Calculated properties

Within PET-OMAD-S (machine-learned potential), rhombohedral NaLiNb₂O₆ (R3) (+1% biaxial (10-10) strain at constant perpendicular cell length) is found to have a ΔE vs. the undeformed cell of 1.637 meV per atom and an average in-plane stress (tensile positive) of 2.253 GPa.
Experiment gives ZnSe0.5Te0.5 (alloy, F-43m) a band gap of 2.12 eV. Within PBE0, Zn2SeTe (P3m1) is found to have a calculated VBM–CBM gap of 1.81 eV.
GeSi3O8 (Cmmm) (-0.8% biaxial strain in the (001) plane) was studied in PBEsol, where its reciprocal of the direction-averaged inverse hole effective mass equals 1.210 m₀, its ΔE vs. the undeformed cell equals 1.879 meV per atom and its average in-plane stress (tensile positive) equals -4.095 GPa.
Experiment gives unstrained V5B2Si (I4/mcm) a volume of 11.38 Å³/atom (diffraction). V5B2Si (I4/mcm) (-1% uniaxial strain along [110]) was studied in PET-OMAD-S (machine-learned potential), where its volume equals 10.9 A^3/atom.
Within r2SCAN, trigonal WMoRh₃Al₇ (P312) (remark: doubtful) is found to have a N(E) within ~0.4 eV of E_F of 0.592 states/eV per atom.
tetragonal Mg₂TiZrO₆ (P4/mcc) was studied in SevenNet-l3i5 (machine-learned potential), where its formation enthalpy equals -2.66 eV atom⁻¹.
hexagonal NbSeTe (P6₃mc) was studied in vdW-DF-cx, where its N(E) within ~0.2 eV of E_F equals 1.031 states/eV per atom.
In experiments on BaYMn2O5 (P4/nmm), the ordered moment is 3.91 μB (for Mn, powder neutron diffraction). BaYMn2O5 (P4/mmm) (spins ferromagnetic) was studied in LAK, where its N(E) within ~0.2 eV of E_F equals 0.139 states/eV per atom, its spin polarization ratio near the Fermi energy equals 40.66 % and its maximum atom-resolved spin moment equals 3.974 μ_B.